DFT results

formula; space group; system; method; remark; result; experimental value
SnPtS₃Se; P3m1, No. 156; biaxially strained by -2.4% in the (0001) plane, cell otherwise fixed; hybrid DFT (HSE06); -; theoretical minimum direct band gap 2.124 eV; -
CdCl2-type NiCl2; R-3m; +2% biaxial strain in the (0001) plane; rev-vdW-DF2; -; "unit-cell parameter a 3.518 Å; unit-cell parameter c 16.74 Å; density ρ 3.599 g/cm3; nearest-neighbor distance averaged over all atoms 2.402 Å; minimum first-shell coordination distance d_min of Ni 2.402 Å; distance from nickel to the furthest atom in its first coordination sphere 2.402 Å"; unstrained NiCl2 (R-3m): a = 3.48 Å, density = 3.51 g/cm³ (298 K)
Hf₂ZrNbO₈; Pmm2, No. 25; -; DFT-PBE; doubtful; density of states within about 0.4 eV of the Fermi energy 0.259 states/eV per atom; -
Ta₂Nb₂C₃Si; R3m, No. 160; -0.75% uniaxial strain parallel to [0001]; MACE-MPA-0 (machine-learned potential); -; mean atomic volume 13 Å³/atom; -